According to DFT-HSE06, Be3ZnSe4 in P-43m has a cell length a of 5.290 Å, a ρ_calc of 4.580 g/cc, an average nearest-neighbor distance ⟨dNN⟩ of 2.273 Å, a shortest bond length from Se to its first coordination sphere of 2.254 Å and a maximum first-shell Se–neighbour separation r_max of 2.407 Å.
At the DFT-HSE06 level, Rb3Al2GaBi3H3 in R3 (+3% uniaxial strain along [1-100]) shows a cell length a of 7.975 Å, a lattice parameter c of 19.11 Å, a ρ_calc of 4.880 g/cc, an average nearest-neighbor distance ⟨dNN⟩ of 2.216 Å and a strain averaged over the two transverse directions of -0.858 %.
According to DFT-r2SCAN, Cu₃AgIn in No. 8 (at 10 GPa) has a cell length a of 7.777 Å, a lattice parameter b of 4.039 Å, a lattice parameter c of 5.402 Å, a ρ_calc of 10.11 g/cc, an average nearest-neighbor distance ⟨dNN⟩ of 2.525 Å and a shortest bond length from Cu to its first coordination sphere of 2.469 Å.
According to DFT-r2SCAN, Ti₅NbCN₅ in No. 156 has a cell length a of 3.016 Å, a lattice parameter c of 14.92 Å, a ρ_calc of 5.852 g/cc and an average nearest-neighbor distance ⟨dNN⟩ of 2.123 Å.
According to DFT-r2SCAN, V₄ZnAlN₂ in No. 187 has a cell length a of 2.851 Å, a lattice parameter c of 13.07 Å, a ρ_calc of 5.851 g/cc and an average nearest-neighbor distance ⟨dNN⟩ of 2.165 Å.
At the r2SCAN+D3(BJ) level, TeOSe in No. 11 shows a cell length a of 4.285 Å, a lattice parameter b of 3.700 Å, a lattice parameter c of 7.881 Å, a ρ_calc of 5.953 g/cc, an average nearest-neighbor distance ⟨dNN⟩ of 2.163 Å and a mean Se–neighbor distance (2 nearest neighbors) of 2.635 Å.
At the DFT-PBEsol level, Sr₂Li₂HfSe₅ in No. 12 (remark: doubtful) shows a cell length a of 13.64 Å and a mean Li-site bond distance (CN = 4) of 2.538 Å.
According to DFT-r2SCAN, MgHfZnGa in No. 47 (+2.25% biaxial strain in the (010) plane) has a cell length a of 3.978 Å, a lattice parameter b of 4.082 Å, a lattice parameter c of 4.392 Å, a ρ_calc of 7.866 g/cc, an average nearest-neighbor distance ⟨dNN⟩ of 2.850 Å and a shortest bond length from Zn to its first coordination sphere of 2.850 Å.
At the DFT-r2SCAN level, Ta₆Cd₃Ag in No. 38 shows a cell length a of 4.774 Å, a lattice parameter b of 4.774 Å, a lattice parameter c of 16.38 Å, a ρ_calc of 13.62 g/cc, an average nearest-neighbor distance ⟨dNN⟩ of 2.827 Å and a mean Ta–neighbor distance (8 nearest neighbors) of 2.853 Å.
At the DFT-r2SCAN level, GeSi₂ in No. 141 shows a cell length a of 3.896 Å, a lattice parameter c of 16.51 Å, a ρ_calc of 3.414 g/cc, an average nearest-neighbor distance ⟨dNN⟩ of 2.373 Å, a shortest bond length from Ge to its first coordination sphere of 2.397 Å and a maximum first-shell Ge–neighbour separation r_max of 2.397 Å.
According to DFT-r2SCAN, NaAuBaTeSe in P2 (-2.4% uniaxial strain along [010]) has a cell length a of 7.780 Å, a lattice parameter b of 5.056 Å, a lattice parameter c of 8.674 Å, a ρ_calc of 5.699 g/cc, an average nearest-neighbor distance ⟨dNN⟩ of 2.753 Å and a shortest bond length from Na to its first coordination sphere of 3.014 Å.
According to DFT-r2SCAN, ScTiP2 in R-3m (at 15 GPa) has a cell length a of 3.499 Å, a lattice parameter c of 17.34 Å, a ρ_calc of 4.195 g/cc, an average nearest-neighbor distance ⟨dNN⟩ of 2.462 Å, a shortest bond length from Sc to its first coordination sphere of 2.529 Å and a maximum first-shell Sc–neighbour separation r_max of 2.529 Å.
According to DFT-r2SCAN, BaAuAlGe2 in I4mm has a cell length a of 4.674 Å, a lattice parameter c of 10.40 Å, a ρ_calc of 7.402 g/cc and an average nearest-neighbor distance ⟨dNN⟩ of 2.805 Å.
At the DFT-r2SCAN level, HfSnO4 in Cmmm (+1% biaxial strain in the (001) plane) shows a cell length a of 6.837 Å, a lattice parameter b of 6.887 Å, a lattice parameter c of 3.178 Å, a ρ_calc of 8.017 g/cc, an average nearest-neighbor distance ⟨dNN⟩ of 2.076 Å and a shortest bond length from O to its first coordination sphere of 2.073 Å.
According to DFT-r2SCAN, NaTl₃Br₄ in No. 65 (+3% uniaxial strain along [010]) has a cell length a of 9.281 Å, a lattice parameter b of 13.44 Å, a lattice parameter c of 4.557 Å, a ρ_calc of 5.583 g/cc, an average nearest-neighbor distance ⟨dNN⟩ of 3.205 Å and a shortest bond length from Na to its first coordination sphere of 3.114 Å.
At the DFT-r2SCAN level, PtGe₂ in No. 58 (-1% biaxial strain in the (001) plane) shows a cell length a of 5.707 Å, a lattice parameter b of 6.170 Å, a lattice parameter c of 3.015 Å, a ρ_calc of 10.65 g/cc, an average nearest-neighbor distance ⟨dNN⟩ of 2.496 Å and a shortest bond length from Ge to its first coordination sphere of 2.491 Å. In the lab, PtGe2 (Pnnm) shows a = 5.779, b = 6.197, c = 2.914 Å (diffraction, on the paper's own axes).
According to DFT-r2SCAN, Ga2S3 in Imm2 (+1% biaxial strain in the (001) plane) has a cell length a of 3.711 Å, a lattice parameter b of 11.23 Å, a lattice parameter c of 5.304 Å, a ρ_calc of 3.538 g/cc, an average nearest-neighbor distance ⟨dNN⟩ of 2.252 Å and a shortest bond length from S to its first coordination sphere of 2.205 Å. Measurements on unstrained Ga2S3 (hexagonal) find a density of 3.7 g/cm³.
According to DFT-r2SCAN, BaSr3S4 in Cmmm has a cell length a of 8.694 Å, a lattice parameter b of 12.29 Å, a lattice parameter c of 4.341 Å, a ρ_calc of 3.784 g/cc, an average nearest-neighbor distance ⟨dNN⟩ of 3.043 Å and a mean Sr–neighbor distance (6 nearest neighbors) of 3.053 Å.
According to DFT-r2SCAN, Ta₃Ru₄Cu in No. 47 (+1.5% uniaxial strain along [001]) has a cell length a of 3.206 Å, a lattice parameter b of 4.301 Å, a lattice parameter c of 8.761 Å, a ρ_calc of 13.89 g/cc, an average nearest-neighbor distance ⟨dNN⟩ of 2.630 Å and a shortest bond length from Cu to its first coordination sphere of 2.682 Å.
According to DFT-r2SCAN, Ca8Zn3Ag in P422 has a cell length a of 7.456 Å, a lattice parameter c of 6.694 Å, a ρ_calc of 2.787 g/cc and an average nearest-neighbor distance ⟨dNN⟩ of 3.213 Å.
At the DFT-r2SCAN level, ordered RuGe₀.₂₅Si₀.₇₅ in No. 146 (at 2 GPa) shows a cell length a of 6.659 Å, a lattice parameter c of 8.260 Å, a ρ_calc of 8.812 g/cc, an average nearest-neighbor distance ⟨dNN⟩ of 2.391 Å, a shortest bond length from Si to its first coordination sphere of 2.382 Å and a maximum first-shell Si–neighbour separation r_max of 2.972 Å.
At the DFT-r2SCAN level, orthorhombic FeS₂ (at 8 GPa) shows a cell length a of 4.359 Å, a lattice parameter b of 5.324 Å, a lattice parameter c of 3.327 Å, a ρ_calc of 5.160 g/cc, an average nearest-neighbor distance ⟨dNN⟩ of 2.180 Å and a shortest bond length from S to its first coordination sphere of 2.174 Å. Experimentally, FeS2 (Pnnm) has a = 4.445, b = 5.425, c = 3.386 Å (diffraction, on the paper's own axes). Experimentally, FeS2 (marcasite, Pnnm) at ambient pressure has a density of 4.9 g/cm³.
At the DFT-r2SCAN level, B3N2P in I-4m2 (at 10 GPa) shows a cell length a of 2.752 Å, a lattice parameter c of 11.74 Å, a ρ_calc of 3.414 g/cc, an average nearest-neighbor distance ⟨dNN⟩ of 1.656 Å, a shortest bond length from N to its first coordination sphere of 1.617 Å and a maximum first-shell N–neighbour separation r_max of 1.621 Å.
At the DFT-r2SCAN level, In2Se5 in I4/m shows a cell length a of 7.470 Å, a lattice parameter c of 7.045 Å, a ρ_calc of 5.276 g/cc and an average nearest-neighbor distance ⟨dNN⟩ of 2.635 Å.
According to DFT-r2SCAN, YRuGa in No. 187 has a cell length a of 4.330 Å, a lattice parameter c of 3.602 Å, a ρ_calc of 7.374 g/cc and an average nearest-neighbor distance ⟨dNN⟩ of 2.694 Å.
According to DFT-r2SCAN, monoclinic AlNbO₄ (-1.5% uniaxial strain along [010]) has a cell length a of 12.21 Å, a lattice parameter b of 3.710 Å, a lattice parameter c of 6.503 Å, a ρ_calc of 4.359 g/cc, an average nearest-neighbor distance ⟨dNN⟩ of 1.855 Å and a maximum first-shell O–neighbour separation r_max of 2.216 Å. Measurements on AlNbO4 (C2/m) find a = 12.156, b = 3.735, c = 6.489 Å (X-ray powder diffraction, on the paper's own axes).
According to DFT-r2SCAN, ScGa₂AlN₄ in No. 156 (-1.5% biaxial strain in the (0001) plane) has a cell length a of 3.193 Å, a lattice parameter c of 10.58 Å, a ρ_calc of 4.753 g/cc, an average nearest-neighbor distance ⟨dNN⟩ of 1.936 Å, a shortest bond length from N to its first coordination sphere of 1.874 Å and a maximum first-shell N–neighbour separation r_max of 2.140 Å.
According to DFT-r2SCAN, ScCu4Al in F-43m has a cell length a of 6.892 Å, a ρ_calc of 6.616 g/cc and an average nearest-neighbor distance ⟨dNN⟩ of 2.573 Å.
At the DFT-r2SCAN level, Ba₃Au₂Zn₂As₄ in No. 164 (+3% uniaxial strain along [1-100]) shows a cell length a of 4.570 Å, a lattice parameter c of 16.56 Å, a ρ_calc of 6.994 g/cc, an average nearest-neighbor distance ⟨dNN⟩ of 2.786 Å, a shortest bond length from As to its first coordination sphere of 2.533 Å and a maximum first-shell As–neighbour separation r_max of 2.773 Å.
According to r2SCAN+D3(BJ), ordered Sn₀.₅Ge₀.₅Se₂ in No. 12 has a cell length a of 13.88 Å, a lattice parameter b of 3.717 Å, a lattice parameter c of 6.442 Å, a ρ_calc of 5.704 g/cc, an average nearest-neighbor distance ⟨dNN⟩ of 2.595 Å and a β (conventional cell) of 117.3 °.
According to DFT-r2SCAN, AcBr2I in Cmcm has a cell length a of 4.768 Å, a lattice parameter b of 12.32 Å, a lattice parameter c of 9.509 Å, a ρ_calc of 6.111 g/cc, an average nearest-neighbor distance ⟨dNN⟩ of 3.246 Å and a shortest bond length from Br to its first coordination sphere of 3.187 Å.
According to DFT-r2SCAN, LiHIBr in No. 8 has a cell length a of 7.357 Å, a lattice parameter b of 4.330 Å, a lattice parameter c of 7.848 Å, a ρ_calc of 3.279 g/cc, an average nearest-neighbor distance ⟨dNN⟩ of 2.081 Å and an average I nearest-neighbor distance of 1.635 Å.